MoPdGe (space group P6̄2m) was studied in HISS, where its calculated E_gap equals 0.0 eV.
MoPt₃ (space group Pmmn) (+1.6% isotropic strain within the (100) plane) was studied in hybrid DFT (HSE06), where its calculated E_gap equals 0.0 eV.
CdInPS (space group R3m) (ε = +2.4% along [0001], all other strain components zero) was studied in hybrid DFT (HSE06), where its calculated E_gap equals 1.4 eV.
CuRhS₂ (space group P3̄m1) was studied in SCAN, where its calculated E_gap equals 0.3 eV.
Co2RhNi3Cd6 (space group Immm) (on the lattice of Co2RhNi3Zn6) was studied in LDA (VWN), where its calculated E_gap equals 0.0 eV.
Be3ZnSe4 (space group P-43m) (at 7.5 GPa) was studied in hybrid DFT (HSE06), where its calculated E_gap equals 3.4 eV.
TiB3 (space group C2/m) was studied in HSE03+SOC, where its calculated E_gap equals 0.0 eV.
Within hybrid DFT (HSE06), ordered Sn₀.₂₅Si₀.₇₅ (space group Cmcm) (-0.75% isotropic strain within the (100) plane) is found to have a calculated E_gap of 0.0 eV.
ScCuSe2 (space group P-3m1) was studied in WC, where its calculated E_gap equals 0.1 eV.
AcSCl (space group F-43m) (+1% biaxial strain in the (111) plane, other dimensions held) was studied in HSE12, where its calculated E_gap equals 5.1 eV.
InSnSb (space group P6₃mc) was studied in OFR2, where its calculated E_gap equals 0.0 eV.
Ba₃In₄O₉ (space group R32) was studied in PBEsol+D3, where its calculated E_gap equals 1.6 eV.
Al7InO12 (space group Pm) was studied in r²SCAN0, where its calculated E_gap equals 5.6 eV.
Within hybrid DFT (HSE06), Ni₂CuSn (space group P6₃/mmc) is found to have a calculated E_gap of 0.0 eV.
SrGe₂Br₅Cl (space group Cm) was studied in rVV10, where its calculated E_gap equals 2.4 eV.
In the lab, N2 (Pa-3) shows an optical gap of 8.5 eV (film, 6 K, VUV absorption). N (space group Cmcm) (-1.5% uniaxial strain along [010]) was studied in HSE06+D3, where its calculated E_gap equals 9.5 eV.